Calculated properties

Q: What does PBEsol give for AlGa2PAs2 (I-4m2)?
A: The calculated minimum direct band gap is 1.269 eV.

Task: estimate the HSE06 result for monoclinic AuRbSeS<sub>2</sub> (C2/c).
Answer: calculated minimum direct band gap 2.693 eV

Q: What does HSE06 give for rhombohedral Al<sub>3</sub>GaP<sub>2</sub>Sb<sub>2</sub> (R3m)?
A: The calculated minimum direct band gap is 0.547 eV.

Task: estimate the HLE16 result for cubic AuScBa<sub>2</sub>O<sub>6</sub> (Fm-3m) (at the lattice parameters of Ba<sub>2</sub>YAuO<sub>6</sub>).
Answer: calculated minimum direct band gap 0.564 eV

Task: estimate the PBEsol result for AlGa3P4 (P3m1).
Answer: calculated minimum direct band gap 1.426 eV

Q: What does r2SCAN give for monoclinic Sn<sub>3</sub>Se<sub>2</sub>I<sub>2</sub> (C2/m)?
A: The calculated minimum direct band gap is 0.710 eV.

Task: estimate the MN12-L result for C40 CrSi<sub>2</sub> (P6<sub>2</sub>22) ((0001) in-plane biaxial strain of -1.5%, no out-of-plane cell relaxation).
Answer: calculated minimum direct band gap 1.183 eV
Experiment gives unstrained CrSi2 (P6222) a smallest direct gap of 0.67 eV (optical absorption).

Task: estimate the HISS result for cubic RhPSe (P2<sub>1</sub>3).
Answer: calculated minimum direct band gap 2.562 eV

Q: What does M05-2X give for monoclinic TeS<sub>2</sub> (C2) (shear strain of +6.75% between the [001] and [010] directions)?
A: The calculated minimum direct band gap is 4.796 eV.

Q: What does LDA give for B1 AlN (+2.4% isotropic strain within the (001) plane)?
A: The calculated minimum direct band gap is 5.299 eV.
As measured, AlN (F-43m) has a smallest direct gap of 5.93 eV (film, spectroscopic ellipsometry).

Task: estimate the HSE06 result for tetragonal PbRbI<sub>3</sub> (I4/mcm).
Answer: calculated minimum direct band gap 2.095 eV

Q: What does Hartree-Fock+SOC give for tetragonal GaHg<sub>2</sub>CuS<sub>4</sub> (I-4)?
A: The calculated minimum direct band gap is 7.599 eV.